First-principles data

We ran AM05 on InGaAsSb [P3m1] (remark: doubtful: it includes the strain energy of another functional's geometry) and found that its ΔH_f is -0.17 eV per atom.

We ran DFT-PBE on As(S) in ordered CdS0.5Se0.5 [P3m1] (1/9 substitution) and found that its substitution energy E_sub is 2.13 eV.

When Hf4ScN5 [I4/m] is calculated with MACE-MPA-0 (machine-learned potential), the incompressibility is 271 GPa.

We ran HSE06@PBE on a SnGe2SeTe2(010) slab [Cm] (6.3-Å-thick slab) and found that its valence band maximum below the vacuum level is 4.79 eV.

When Li2SiO3 [Cmc2_1] is calculated with DFT-PBEsol, the cell volume per atom is 9.8 Å^3/atom. In the lab, it shows a volume of 9.84 Å³/atom (diffraction).

We ran DFT (LDA) on InAgKCsCl6 [F-43m] and found that its maximum zone-centre vibrational frequency of the computational cell is 305.9 cm^-1.

We ran DFT (LDA) on the (110) surface of LaNi2SiGe [I4mm] (4.1 Å film) (remark: doubtful: it includes the strain energy of another functional's geometry) and found that its surface energy per unit area is 1.58 J/m^2.

We ran DFT-HSE06 on a WNiSr2O6(100) slab [I4/m] (11.2-Å-thick slab) (remark: not the ground state) and found that its calculated E_g is 2.88 eV. In experiments on WNiSr2O6 (I4/m), the optical gap is 3.17 eV (from a Tauc plot for direct transitions, at room temperature, by diffuse reflectance, on a powder).

When Si substituting for Ge in YAl2Ge2 [P-3m1] (1 in 12) is calculated with DFT-PBEsol, the density of states N(E) averaged over approximately E_F ± 0.4 eV is 0.309 states/eV per atom.

We ran DFT-PBE on Ga2Al3P3As2 [Cm] and found that its ΔH_f is -0.50 eV per atom.

When a NaCl-type NaH(001) slab (12.0-Å-thick slab) is calculated with DFT-PBE, the surface energy per unit area is 0.20 J/m^2.

We ran PW91 on P(C) in 3C-SiC [F-43m] (1/16 substitution) (remark: doubtful: it includes the strain energy of another functional's geometry) and found that its substitution energy E_sub is 2.06 eV.

When SnPb4S4Te [Cm] is calculated with DFT-PBE, the calculated gap between the highest occupied and lowest unoccupied levels is 0.100 eV.

When an ordered PdGe0.5Si0.5(010) slab [P2_1/m] (7.0-Å-thick slab) is calculated with DFT-PBE (remark: doubtful), the density of states N(E) averaged over approximately E_F ± 0.2 eV is 0.409 states/eV per atom.

We ran PBE0@PBE on SrCO3 [Pnma] and found that its calculated min. direct gap is 7.204 eV.

When Ga(Sb) in rhombohedral Sb (1/32 substitution) is calculated with DFT-PBE, the substitution energy E_sub is 0.32 eV.